HISS predicts that ordered Ta4CoAl0.5Ga0.5 (P422, tetragonal) ((001) biaxial strain, ε = -2%) has a volume of 15.7 Å3/atom.

PBEsol gives Sc4VP5 (Immm) a volume of 17.1 Å3/atom.

optPBE-vdW predicts that Pt5Si2 (C2/c, monoclinic) has a volume of 15.7 Å3/atom.

PBEsol predicts that Ag2Au4In3 (C2/m, monoclinic) has a volume of 18.9 Å3/atom.

HSE06 predicts that BaCa2Sn (Cmcm, orthorhombic) has a volume of 40.7 Å3/atom.

PET-OMat-S (machine-learned potential) gives α′-Ga2S3 (Cc, monoclinic) ((001) biaxial strain, ε = +3.6%) a volume of 24.3 Å3/atom. Measurements on unstrained Ga2S3 (Cc) find a volume of 21.34 Å³/atom (294 K, diffraction).

WC gives BiCuIn2 (R3m, rhombohedral) (at 6 gigapascals) a volume of 22.5 Å3/atom.

PET-OMAD-S (machine-learned potential) predicts that W2Si3Ge (Amm2) (+1.2% uniaxial strain along [100]) has a volume of 13.9 Å3/atom.

AM05 predicts that HfInZr2 (P4/mmm, tetragonal) has a volume of 21.4 Å3/atom.

WC predicts that Fe2InSi (P4/mmm, tetragonal) has a volume of 12.8 Å3/atom.

BEEF-vdW gives Cs3Rb2CuBiSb (R3m) (at 6 GPa) a volume of 35.1 Å3/atom.

HSE06 predicts that CrO10Si4Zn (P4/ncc, tetragonal) has a volume of 12.1 Å3/atom.

optB88-vdW predicts that BaSe (P63mc, hexagonal) has a volume of 42.7 Å3/atom. Measurements on BaSe (Fm-3m) find a volume of 35.94 Å³/atom (diffraction).

MACE-MPA-0 (machine-learned potential) predicts that AgMnSe4Ti (Imma, orthorhombic) has a volume of 23.0 Å3/atom.

r2SCAN predicts that Mg4O8SnTi (P-1, triclinic) ((001) biaxial strain, ε = -1%) has a volume of 12.0 Å3/atom.

PBEsol predicts that In3NiSc4 (P4/mmm, tetragonal) (NM calculation) has a volume of 19.9 Å3/atom.